{"formula": "monoclinic NiPdCo₂Ge₄", "sg": "Pm", "xc": "DFT-PBEsol", "unit-cell edge length a [angstrom]": 5.328, "cell length b [angstrom]": 3.403, "cell length c [angstrom]": 5.998, "mass per unit volume [g/cm3]": 8.758, "mean nearest-neighbour distance [angstrom]": 2.345, "β angle of the conventional unit cell [deg]": 90.49}
{"formula": "orthorhombic nickel monosilicide", "sg": "Pnma", "xc": "DFT-PBEsol", "unit-cell edge length a [angstrom]": 5.113, "cell length b [angstrom]": 3.355, "cell length c [angstrom]": 5.503, "mass per unit volume [g/cm3]": 6.106, "mean nearest-neighbour distance [angstrom]": 2.263, "expt.": "a = 5.178, b = 3.331 Å (orthorhombic Pnma, Pnma setting, powder XRD, on the paper's own axes), density 5.86 g/cm³ (B31 (MnP type))"}
{"formula": "monoclinic SnGeGaSb₃Te₈", "sg": "Pm", "xc": "PBE+D3(BJ)", "unit-cell edge length a [angstrom]": 7.253, "cell length b [angstrom]": 4.162, "cell length c [angstrom]": 13.63, "mass per unit volume [g/cm3]": 6.753, "mean nearest-neighbour distance [angstrom]": 2.921, "β angle of the conventional unit cell [deg]": 100.1}
{"formula": "rhombohedral ordered In₀.₅Ga₀.₅P₀.₅As₀.₅", "sg": "R3m", "case": "-1.5% (0001) biaxial strain", "xc": "DFT (LDA)", "unit-cell edge length a [angstrom]": 3.974, "cell length c [angstrom]": 20.13, "mass per unit volume [g/cm3]": 5.254, "mean nearest-neighbour distance [angstrom]": 2.435, "distance from phosphorus to the closest atom in its first coordination shell [angstrom]": 2.403, "distance from P to its farthest first-shell neighbor [angstrom]": 2.519}